We ran DFT (r2SCAN) on a film, in (001) orientation, of Y$_{5}$GeTe$_{4}$ (approximately 9 Å thick, with La on the outermost Y sites) and found that its theoretical energy band gap is 0.00 eV.

When the (11-20) surface of W2MoCrN4 (P-6m2) (5.6 Å film) is calculated with PBEsol+DMFT, the theoretical energy band gap is 0.00 eV.

We ran HISS on a sheet of BiRhBr6 (C2) (1 layer) and found that its theoretical energy band gap is 3.30 eV.

When CdZn3Se2Te2 (Cm) is calculated with DFT (r2SCAN), the theoretical energy band gap is 1.09 eV.

When TaPt2Se4STe (Cm) is calculated with HSE06+D3(BJ), the theoretical energy band gap is 0.00 eV.

We ran hybrid DFT (HSE06) on a (110)-oriented surface of half-Heusler ScPtSn (thickness t = 11.2 Å) and found that its theoretical energy band gap is 0.00 eV.

When a (010)-oriented surface of W$_{3}$B (Cmcm) (thickness t = 4.6 Å) is calculated with DFT (r2SCAN), the theoretical energy band gap is 0.00 eV.

Experimentally, bulk ScVO4 (I41/amd) has an optical gap of 3.49 eV (77 K, lowest band of the luminescence excitation spectrum). When a (010)-oriented surface of ScVO$_{4}$ (P2/c) (thickness t = 15.6 Å) is calculated with hybrid DFT (HSE06), the theoretical energy band gap is 3.81 eV.

We ran DFT (r2SCAN) on a (110)-oriented surface of MgHf$_{2}$Zr (P4mm) (thickness t = 6.6 Å) and found that its theoretical energy band gap is 0.00 eV.

We ran PBEsol+SOC on a (11$\bar{2}$0)-oriented surface of RuCoNi$_{2}$ (R$\bar{3}$m) (thickness t = 7.6 Å) and found that its theoretical energy band gap is 0.00 eV.

We ran HSEsol on RbBeF3 (P212121) and found that its theoretical energy band gap is 8.85 eV.

When a (11$\bar{2}$0)-oriented surface of Sc$_{4}$GaC$_{2}$Bi (P$\bar{6}$m2) (thickness t = 8.4 Å) is calculated with HISS, the theoretical energy band gap is 0.00 eV.

When ordered Sr$_{0.5}$Ca$_{0.5}$F (R$\bar{3}$m) is calculated with r2SCAN+SOC, the theoretical energy band gap is 0.00 eV.

We ran N12 on a 2D form of WMo$_{4}$S$_{4}$Se$_{6}$ (Cm) (2-layer) and found that its theoretical energy band gap is 1.08 eV.

When a (001)-oriented surface of Pb$_{3}$S$_{2}$Se (Immm) (thickness t = 12.7 Å) is calculated with hybrid DFT (HSE06), the theoretical energy band gap is 1.65 eV.

We ran optB88-vdW on CaInN (P4/nmm) and found that its theoretical energy band gap is 0.00 eV.

We ran DFT (r2SCAN) on a (110)-oriented surface of YScIrZn (F$\bar{4}$3m) (thickness t = 4.7 Å) and found that its theoretical energy band gap is 0.00 eV.

We ran HSE06@PBE on a sheet of WMoO6 (Pm) (2 layers) and found that its theoretical energy band gap is 2.40 eV.

We ran DFT (r2SCAN) on the (10-10) surface of Ir2B3 (P63/mmc) (5.4 Å film) and found that its theoretical energy band gap is 0.00 eV.

We ran DFT-LDA on TlHgInBr$_{6}$ (P312) and found that its theoretical energy band gap is 1.85 eV.

When the (001) surface of Mn3Ni2 (P4/mmm) (7.6 Å film) is calculated with PBEsol+DMFT, the theoretical energy band gap is 0.00 eV.

We ran HSE03 on a (001)-oriented surface of CoCrP$_{2}$ (P2$_{1}$/m) (thickness t = 5.8 Å) and found that its theoretical energy band gap is 0.00 eV.

We ran TM on a (100)-oriented surface of LiAgMoO$_{4}$ (I$\bar{4}$) (thickness t = 12.6 Å) and found that its theoretical energy band gap is 2.73 eV.

We ran HSEsol on TlNbOBr4 (C2) and found that its theoretical energy band gap is 1.74 eV.